Simulation summary

* ordered In0.5Ga0.5N (space group P3m1), uniaxially strained by -1.5% along [11-20]: DFT-PBEsol calculated bandgap energy 0.25 eV; vs experimental value: In0.5Ga0.5N (alloy, wurtzite, P63mc): band gap 1.75 eV (film, 295 K, optical absorption)
* SnO, freestanding sheet, strained -0.5% along both in-plane axes: DFT (LDA) strain energy 0.324 meV per atom, mean in-plane 2D stress (positive = tensile) -0.269 N/m
* MgCd3Zn3O7 (space group Cm): DFT-PBE mh* (harmonic average over directions) 0.271 m_e
* ZnGePAs (space group I212121), -1% uniaxial strain along [010]: DFT-PBE a-axis length 5.613 Å, b-axis lattice constant 5.587 Å, lattice constant c 11.16 Å, volumetric mass density 4.631 g/cm³, nearest-neighbor distance averaged over all atoms 2.401 Å, min. Ge–1NN distance 2.380 Å
* ordered Sn0.5Ge3.5Hf3 (space group C2/m): vdW-DF-C09 electronic DOS in a window of about ±0.4 eV centered on the Fermi energy 0.553 states/eV per atom
* SiV2MoO10, freestanding sheet: DFT (LDA) IP 8.54 eV
* Bi8Se3Te (space group P3m1): DFT-r2SCAN electronic DOS in a window of about ±0.4 eV centered on the Fermi energy 0.463 states/eV per atom
* In3GaSe4 (space group P3m1), +1% biaxial strain in the (11-20) plane: MACE-MPA-0+D3(BJ) (machine-learned potential) strain energy 1.071 meV per atom, average in-plane stress (σxx + σyy)/2 (tensile > 0) 0.580 GPa
* Nb3W3C5 (space group Cm): PW91 (remark: doubtful: it includes the strain energy of another functional's geometry) enthalpy of formation -0.31 eV atom⁻¹
* RbOH (space group P2_1/m), -0.75% (010) biaxial strain: DFT-PBEsol (remark: doubtful) mh* (harmonic average over directions) 1.850 m_e
* ZrS (space group P6_3/mmc): DFT-r2SCAN (remark: doubtful) average Fermi velocity 3.738 10⁵ m/s
* orthorhombic PtSi, +3% (100) biaxial strain, out-of-plane dimension fixed: DFT-PBEsol electronic DOS in a window of about ±0.2 eV centered on the Fermi energy 0.252 states/eV per atom, strain energy 33.90 meV per atom, average in-plane stress (σxx + σyy)/2 (tensile > 0) 11.26 GPa
* Zn4InScO7 (space group P63/mmc): DFT-PBE compression modulus 134 GPa
* Sb2SeTe2 (space group C2/m), +1.5% (001) biaxial strain: DFT-PBEsol V/N 30.3 A^3/atom; vs experimental value: unstrained Sb2SeTe2 (R-3m): volume 30.32 Å³/atom (302 K, diffraction)
* cubic CdSe (space group F-43m), uniaxially strained by -0.5% along [110]: DFT (LDA) strain energy 0.116 meV per atom, applied uniaxial stress (σ > 0 for tension) -0.212 GPa
* Hg4ZnTe5 (space group Imm2): Stillinger-Weber (force field) V/N 32.6 A^3/atom
* ordered LaCl1.5Br1.5 (space group Pm), +1.8% shear, axes [010] and [001]: rSCAN calculated bandgap energy 3.93 eV
* LaSc2BiO6 (space group R32): DFT-PBE mh* (harmonic average over directions) 3.614 m_e
* NbWTe4 (space group Pmn21): r2SCAN+rVV10 electronic DOS in a window of about ±0.4 eV centered on the Fermi energy 0.346 states/eV per atom
* 1T-PtSe2, uniaxially strained by -1% along [0001]: DFT-r2SCAN electronic DOS in a window of about ±0.2 eV centered on the Fermi energy 0.196 states/eV per atom, average Fermi velocity 4.771 10⁵ m/s
* ordered Sn0.375Ge0.625S0.5Se0.5, freestanding sheet, strained +2% along both in-plane axes: DFT-HSE06 (remark: doubtful) electron affinity χ 3.76 eV
* beta-Co: DFT (LDA) compression modulus 276 GPa; vs experimental value: bulk modulus 182 GPa (300 K)
* InGaSe2Te (space group R3m), under 1 GPa pressure: PBE+D3(BJ) electronic DOS in a window of about ±0.2 eV centered on the Fermi energy 0.254 states/eV per atom
* TiGeO4 (space group Cmmm): GW (G0W0 from PBEsol) calculated bandgap energy 2.95 eV